Simulation summary

* InGa₄BAs₆ [P3m1], same cell size and shape as InGa₄BP₆: r2SCAN0 theoretical band gap 1.11 eV
* Ge₂Bi₂S₅ [P3̄m1]: rVV10 bulk modulus 44 GPa
* HfRh₄Zn₂Si [P4/mmm]: HSE06 (remark: without LO-TO splitting) top optical phonon 295 cm⁻¹
* MgYPt2 [Fm-3m]: SCAN energy of formation -1.19 eV per atom
* ScZrCo4 [F-43m]: PBEsol lowest optical phonon at the zone centre (negative if imaginary) 131.9 cm⁻¹, electron-phonon coupling constant λ 0.299, electrons' mean free path at 300 K 3.267 nm
* IrN2 [P21/c], +1.2% uniaxial strain along [010]: r2SCAN energy relative to the unstrained cell 3.291 meV/atom, uniaxial stress, positive in tension 9.467 GPa
* MnAu2 [I4/mmm]: r2SCAN+rVV10 net moment 1.40 μB per atom [measured: saturation moment per atom 1.16 μB (tetragonal, in a saturating field, field-induced ferromagnetic state, extrapolated to infinite field and 0 K, magnetization)]
* NaSbSe₂ [R3̄m], -0.75% biaxial strain parallel to (112̄0): Hartree-Fock energy relative to the unstrained cell 0.783 meV/atom, mean in-plane stress, positive in tension -0.607 GPa
* CdZn2O3 [Cmc21]: r2SCAN volume 13.1 Å³ per atom
* Mg₂SiO₄ [Cmc2₁], under 20 GPa pressure: PET-MAD-S 1.6 (machine-learned potential) volume 7.9 Å³ per atom [measured: Mg2SiO4 (Pnma) at ambient pressure: volume 10.34 Å³/atom (diffraction)]
* YAgOTe [R3̄m]: PBEsol volume 20.2 Å³ per atom
* FeNi₂CuN [P4/mmm]: r2SCAN+rVV10 volume 10.4 Å³ per atom